First-principles data

| Compound | Space group | Theory | Result | measured |
|---|---|---|---|---|
| Bi2WO6 | Pca21 | rVV10 | formation energy from the elements -1.90 eV per atom | formation enthalpy -1441 kJ/mol, or -1.659 eV/atom (oxide-melt solution calorimetry) |
| C14 TiCr2 | P63/mmc | PBE0 | magnetization M 0.07 Bohr magnetons per atom | - |
| CsCl-type TiCo | - | LAK | volume 14.2 Å³/atom | - |
| bcc V | - | rev-vdW-DF2 | compressional wave velocity v_p 5.93 km/s; S-wave velocity V_S 2.07 km/s; Debye temperature θ_D 282 K | longitudinal speed of sound 6023 m/s (293 K), transverse speed of sound 2.8 km/s, Debye temperature 383 K (A2) |